{"compound": "spinel ZnCr2S4", "space_group": "Fd-3m", "method": "vdW-DF3-opt2", "volume [Å³ per atom]": 17.5, "experiment": "volume = 17.78 Å³/atom (diffraction)"}
{"compound": "C15 CaAl2", "space_group": "Fd-3m", "method": "r2SCAN-L", "volume [Å³ per atom]": 20.7, "experiment": "volume = 21.49 Å³/atom (diffraction)"}
{"compound": "tetragonal LaAuSb2", "space_group": "P4/nmm", "method": "SCAN", "volume [Å³ per atom]": 25.9, "experiment": "volume = 25.66 Å³/atom (diffraction)"}
{"compound": "AlB2-type TiB2", "method": "revTPSS", "volume [Å³ per atom]": 8.4, "experiment": "volume = 8.55 Å³/atom (diffraction)"}
{"compound": "monoclinic PbCu2O2", "space_group": "C2/c", "method": "DFT-PBEsol", "volume [Å³ per atom]": 14.6, "experiment": "volume = 15.08 Å³/atom (diffraction)"}
{"compound": "alabandite (MnS)", "method": "OFR2", "volume [Å³ per atom]": 16.4, "experiment": "volume = 17.82 Å³/atom (diffraction)"}
{"compound": "CdI2-type HfTe2", "method": "DFT (LDA)", "volume [Å³ per atom]": 27.7}
{"compound": "cubic Ag7AsS6", "space_group": "P213", "method": "PBE+D3", "volume [Å³ per atom]": 20.0, "experiment": "volume = 20.52 Å³/atom (diffraction)"}
{"compound": "defect chalcopyrite ZnGa2Se4", "space_group": "I-4", "method": "DFT-HSE06", "volume [Å³ per atom]": 24.5}
{"compound": "monoclinic RbBa2P5O15", "space_group": "Pc", "method": "HSE06+D3", "volume [Å³ per atom]": 14.7, "experiment": "volume = 14.94 Å³/atom (173 K, diffraction)"}
{"compound": "monoclinic BeAl6O10", "space_group": "P21/c", "method": "revPBE", "volume [Å³ per atom]": 9.1}
{"compound": "orthorhombic CuSO4", "space_group": "Pnma", "method": "r2SCAN+D4", "volume [Å³ per atom]": 11.2, "experiment": "volume = 11.36 Å³/atom (diffraction)"}
{"compound": "scheelite-type CaMoO4", "method": "DFT-PBEsol", "volume [Å³ per atom]": 12.8, "experiment": "volume = 12.99 Å³/atom (298 K, diffraction)"}
{"compound": "CsCl-type TiOs", "method": "PET-OMat (a learned potential that was trained on PBE), at its own relaxed structure and not DFT's", "volume [Å³ per atom]": 14.8, "experiment": "volume = 14.47 Å³/atom (diffraction)"}
{"compound": "marcasite-type FeSe2", "space_group": "Pnnm", "method": "BEEF-vdW", "volume [Å³ per atom]": 17.0, "experiment": "volume = 16.58 Å³/atom (diffraction)"}
{"compound": "hexagonal Mn5Si3", "space_group": "P63/mcm", "method": "revPBE+D3", "volume [Å³ per atom]": 11.0, "experiment": "volume = 12.38 Å³/atom (diffraction)"}
{"compound": "HfAg", "space_group": "P4/nmm", "method": "rVV10", "volume [Å³ per atom]": 19.9}
{"compound": "pyrite-type RhSe2", "space_group": "Pa-3", "method": "PBE0", "volume [Å³ per atom]": 18.1, "experiment": "volume = 17.84 Å³/atom (diffraction)"}
{"compound": "tetragonal LaCoGe3", "space_group": "I4mm", "method": "rev-vdW-DF2", "volume [Å³ per atom]": 18.6, "experiment": "volume = 18.67 Å³/atom (diffraction)"}
{"compound": "α-Bi2O3", "space_group": "P21/c", "method": "vdW-DF2", "volume [Å³ per atom]": 18.3, "experiment": "volume = 16.51 Å³/atom (diffraction)"}
{"compound": "orthorhombic Cs2SO4", "space_group": "Pnma", "method": "rev-vdW-DF2", "volume [Å³ per atom]": 20.0, "experiment": "volume = 20.13 Å³/atom (diffraction)"}
{"compound": "B2 HfCo", "space_group": "Pm-3m", "method": "RPBE", "volume [Å³ per atom]": 16.4, "experiment": "volume = 15.84 Å³/atom (diffraction)"}
{"compound": "hexagonal Sc3In", "method": "vdW-DF3-opt2", "volume [Å³ per atom]": 22.5, "experiment": "volume = 23.13 Å³/atom (diffraction)"}
{"compound": "triclinic NaYbP2S6", "space_group": "P-1", "method": "r2SCAN+D3", "volume [Å³ per atom]": 21.8}
{"compound": "Tl6SeI4", "space_group": "P4/mnc", "method": "SCAN", "volume [Å³ per atom]": 38.3, "experiment": "volume = 37.04 Å³/atom (diffraction)"}
{"compound": "orthorhombic CeRhAs", "space_group": "Pnma", "method": "SCAN", "volume [Å³ per atom]": 19.8, "experiment": "volume = 19.92 Å³/atom (diffraction)"}
{"compound": "cubic PdH", "space_group": "Fm-3m", "method": "DFT-HSE06", "volume [Å³ per atom]": 8.6, "experiment": "volume = 8.12 Å³/atom (diffraction)"}
{"compound": "K3YF6", "space_group": "P21/c", "method": "revTPSS", "volume [Å³ per atom]": 19.3}
{"compound": "tetragonal SrFe2As2", "space_group": "I4/mmm", "method": "vdW-DF3-opt2", "volume [Å³ per atom]": 18.2, "experiment": "volume = 19.04 Å³/atom (diffraction)"}
{"compound": "cubic CeIr2", "space_group": "Fd-3m", "method": "optB86b-vdW", "volume [Å³ per atom]": 18.1}
{"compound": "delta-NaAsSe2", "method": "vdW-DF3-opt2", "volume [Å³ per atom]": 25.7, "experiment": "volume = 26.13 Å³/atom (diffraction)"}
{"compound": "monoclinic RhSi", "space_group": "P21/c", "method": "HSEsol", "volume [Å³ per atom]": 12.7, "experiment": "volume = 13.04 Å³/atom (diffraction)"}